Computed values

| formula | space group | functional | result | experimental value |
|---|---|---|---|---|
| CsGe2SbCl8 | P-1 | r2SCAN+rVV10 | magnitude of CQ(Ge) 73.5 MHz; highest nuclear quadrupole resonance frequency of germanium 12.2 MHz; principal EFG component Vzz at the Sb site 11.1 ×10²¹ V/m²; Sb-site field-gradient asymmetry parameter 0.54; magnitude of CQ(Sb) 146 MHz; highest nuclear quadrupole resonance frequency of antimony 41.7 MHz | - |
| Hf2TiN3 | Immm | r2SCAN meta-GGA | magnitude of CQ(Ti) 7.67 MHz; highest nuclear quadrupole resonance frequency of titanium 1.64 MHz | - |
| CsLiMoO4 | P63 | r2SCAN meta-GGA | magnitude of CQ(Li) 0.018 MHz; highest nuclear quadrupole resonance frequency of lithium 0.009 MHz; principal EFG component Vzz at the Mo site 1.19 ×10²¹ V/m²; Mo-site field-gradient asymmetry parameter 0.00; magnitude of CQ(Mo) 0.635 MHz; highest nuclear quadrupole resonance frequency of molybdenum 0.190 MHz | - |
| CsVP2O7 | P21/c | r2SCAN+U | magnitude of CQ(V) 11.4 MHz; highest nuclear quadrupole resonance frequency of vanadium 2.45 MHz | - |
| Sr2PdPt3Zn4 | P-4m2 | r2SCAN meta-GGA | magnitude of CQ(Pd) 151 MHz; highest nuclear quadrupole resonance frequency of palladium 45.3 MHz | - |
| Na3Sc3SnSe8 | R-3m | r2SCAN+rVV10 | magnitude of CQ(Sc) 1.39 MHz; highest nuclear quadrupole resonance frequency of scandium 0.289 MHz; principal EFG component Vzz at the Sn site -2.16 ×10²¹ V/m²; Sn-site field-gradient asymmetry parameter 0.00 | - |
| ordered CsRbTe0.5Se0.5 | P4mm | r2SCAN+rVV10 | magnitude of CQ(Rb) 4.41 MHz; highest nuclear quadrupole resonance frequency of rubidium 2.32 MHz; principal EFG component Vzz at the Te site 1.86 ×10²¹ V/m²; Te-site field-gradient asymmetry parameter 0.00; principal EFG component Vzz at the Se site -0.78 ×10²¹ V/m²; Se-site field-gradient asymmetry parameter 0.00 | - |
| BaMoO4 | Pnma | r2SCAN meta-GGA | magnitude of CQ(Mo) 1.25 MHz; highest nuclear quadrupole resonance frequency of molybdenum 0.350 MHz | BaMoO4 (I41/a): quadrupole coupling 1.68 MHz (for Mo, for ⁹⁵Mo) |